Calculated properties

crystal, space group, system, expt., method, mean atomic volume [Å^3/atom]
Zr2MoN3, I4/mmm, -, -, PBE, 12
cuprite-type argentous oxide, -, -, volume 17.98 Å³/atom (diffraction), PBE, 18
GeHf2N4, Pm, -, -, PET-OMat-S (machine-learned potential), 15
Ni2GaSb, Pmn21, -, -, MACE-MPA-0 (machine-learned potential), 16
Ag2TaNbO6, R-3, -, -, LDA, 12
BAlP2, P3m1, -, -, PET-MAD-S 1.6 (machine-learned potential), 16
TaMo3S8, P-6m2, (0001) plane strained biaxially by -1.5%, -, PBE+D3(BJ), 17
MgGa2As2, Cmmm, -, -, r2SCAN, 21
Cs2GeCl3I3, R3m, -0.75% [0001] uniaxial strain, -, PBE, 41
cadmium gallium oxide (CdGa2O4), I-4, external pressure of 4 GPa, -, PBEsol, 14
WRe7, Pmmm, -1.5% [100] uniaxial strain, -, EAM (force field), 15
Pb2ZrSnO6, P4/mmm, external pressure of 9 GPa, -, PBE, 14
ZrSi2N4, Pm, +1% [100] uniaxial strain, -, PET-OMAD-S (machine-learned potential), 12
HfSi3O8, C2/m, -, -, PBE, 9
Sc5N4P, I4/m, (001) plane strained biaxially by +2.25%, -, PET-MAD-S 1.6 (machine-learned potential), 13
Co2NiSi6, P-3m1, -1% biaxial strain in the (0001) plane, -, GFN1-xTB (tight binding), 14
ZrCo3Si4, Pmm2, -, -, PET-OMat-S (machine-learned potential), 13
Mg2PtSi, P63/mmc, -, volume 16.73 Å³/atom (diffraction), PBEsol, 17
B2 LuAu, Pm-3m, +2% biaxial strain in the (001) plane, unstrained LuAu (Pm-3m): volume 21.35 Å³/atom (diffraction), SevenNet-0 (machine-learned potential), 22
CoNiSi2, Pmn21, (100) plane strained biaxially by -2%, -, PBE, 12
Li2Al2SiGe3O12, P1, -, -, rigid-ion Morse (force field), 11
BaSrZr2O6, Pmm2, -3% [001] uniaxial strain, -, MACE-MPA-0 (machine-learned potential), 15
GaB5N4P2, Cm, -, -, PET-OMAD-S+D3(BJ) (machine-learned potential), 12
Al6N5P, P3m1, -2% biaxial strain in the (0001) plane, -, r2SCAN, 11
TiHfO4, F-43m, (001) plane strained biaxially by +1%, -, LDA, 26
Ti2PtSe2Te4, P3m1, -, -, rev-vdW-DF2, 25
HfZr2SnSe8, Cm, -, -, r²SCAN+D3(BJ), 26
VMo3Ge4Si4, Imm2, -, -, revTPSS, 14
MgZnSeTe, R3m, -, -, PBEsol, 22
PdNi2, C2/c, (010) plane strained biaxially by +1.6%, -, EAM (force field), 13
Mg3CdF8, Pmmm, -, -, SevenNet-l3i5 (machine-learned potential), 13
beta-disodium disulfide, -, external pressure of 2 GPa, NaS (R-3m) at ambient pressure: volume 26.23 Å³/atom (diffraction), optB88-vdW, 21